First-principles data

When unstrained BaTiO3 (Pm-3m) is measured, the band gap is 3.41 eV (thermal gap from high-temperature equilibrium conductivity (above 600 C), conductivity minimum vs PO2). With HSE03, we obtain for cubic BaTiO3 (Pm-3m) (+3% biaxial strain in the (001) plane, other dimensions held) a calculated energy band gap of 2.60 eV. Measurements on AlN (P63mc) find a band gap of 6.28 eV (wurtzite, 300 K). With GW (G0W0@PBE), we obtain for wurtzite aluminum nitride a calculated energy band gap of 5.80 eV. Calculations on MgMn3F8 (Immm) with GGA-PBE yield a calculated energy band gap of 2.28 eV. With GGA-PBEsol, we obtain for layered LiCoO2 (R-3m) a calculated energy band gap of 0.97 eV. Calculations on ordered Sn₀.₅Si₀.₅O₂ (No. 65) (+3% biaxial strain in (010), no Poisson relaxation) with DFT-LDA yield a calculated energy band gap of 0.86 eV. Experiment gives SnO2 (P42/mnm) a band gap of 3.6 eV (300 K, optical). Calculations on SnO2 (C2/c) with HSE06@PBE yield a calculated energy band gap of 2.47 eV. With GGA-PBEsol, we obtain for Li2CuSn (F-43m) a calculated energy band gap of 0.00 eV. Calculations on a nanosheet of cadmium iodide (CdI₂) with HSE06@PBE yield a calculated energy band gap of 3.36 eV. Calculations on diamond-cubic germanium with PBE0 yield a calculated energy band gap of 0.70 eV. Calculations on InCu₇O₄ (No. 12) with PBE0 yield a calculated energy band gap of 1.86 eV. Measurements on Hf0.5Ti0.5O2 (orthorhombic, Pbcn) find an optical gap of 3.42 eV (film, annealed, indirect allowed transition, XPS Hf:Ti 0.38:0.62, optical absorption). With HSE06 hybrid DFT, we obtain for ordered Hf₀.₅Ti₀.₅O₂ (No. 8) (uniaxially strained by +2% along [010]) a calculated energy band gap of 4.61 eV. Calculations on V₂AlO₄ (No. 74) with LAK yield a calculated energy band gap of 0.00 eV. With HSE06 hybrid DFT, we obtain for LaCr₂BO₆ (No. 155) ([11̄00], [0001] shear strain component = +2.25%) a calculated energy band gap of 3.94 eV. Calculations on Al2B4N5As (P3m1) with PBEsol+D3(BJ) yield a calculated energy band gap of 0.00 eV. Calculations on ScGaO₃ (No. 140) (cell parameters taken from ScAlO₃) with r2SCAN+rVV10 yield a calculated energy band gap of 2.85 eV. Calculations on Ti₈CN₃ (No. 21) with MS2 yield a calculated energy band gap of 0.00 eV. Calculations on CsFe₂SiAs (No. 107) (without spin polarization) with SCAN yield a calculated energy band gap of 0.00 eV. Calculations on Ti₂NbCN₂ (No. 44) (cell parameters taken from Zr₂NbCN₂) with optB88-vdW yield a calculated energy band gap of 0.00 eV. With PBE0, we obtain for K5Sr2Bi3 (I4/mmm) a calculated energy band gap of 1.02 eV. With GGA-PBE, we obtain for a nanosheet of NbW₂S₃Se₃ a calculated energy band gap of 0.00 eV. Calculations on Al₂B₂N₃P (No. 25) with GW (G0W0@PBEsol) yield a calculated energy band gap of 2.05 eV. Calculations on BeZnSe₂ (No. 156) with HSE06@PBE yield a calculated energy band gap of 3.35 eV. Calculations on NaLiClBr (R3m) (-2.25% uniaxial strain along [0001]) with HSE06@PBE yield a calculated energy band gap of 5.71 eV. With HSE03, we obtain for Pb2ZrTiO6 (Pmm2) (+1% biaxial strain in the (001) plane, other dimensions held) a calculated energy band gap of 3.38 eV. Experimentally, Mg0.5Zn0.5O (alloy) has a band gap of 4.5 eV (film). Calculations on ordered Mg₀.₅Zn₀.₅O (No. 160) (ε_biax = -1% in the (101̄0) plane) with r2SCAN+rVV10 yield a calculated energy band gap of 2.06 eV. Calculations on ordered Ta₀.₅Nb₀.₅Fe₂In (No. 166) (+2.4% biaxial strain in (0001), no Poisson relaxation) with TPSS yield a calculated energy band gap of 0.00 eV. Calculations on HgZnSe2 (R3m) with GGA-PBEsol yield a calculated energy band gap of 0.00 eV. Calculations on MgAg₂La (No. 225) with GGA-PBE yield a calculated energy band gap of 0.00 eV. Calculations on Mg3Zn2CdS3Se3 (P31m) (+1.2% uniaxial strain along [0001]) with GGA-PBE yield a calculated energy band gap of 1.74 eV. With GGA-PBEsol, we obtain for Hf₅Nb₃C₈ (No. 123) (P4/mmm atomic arrangement with 50% mixed pairs) a calculated energy band gap of 0.00 eV. With HSE06 hybrid DFT, we obtain for SrFe2TiO6 (P4/mmm) a calculated energy band gap of 0.00 eV. With r2SCANh, we obtain for Pb2OS (P-4m2) a calculated energy band gap of 1.01 eV.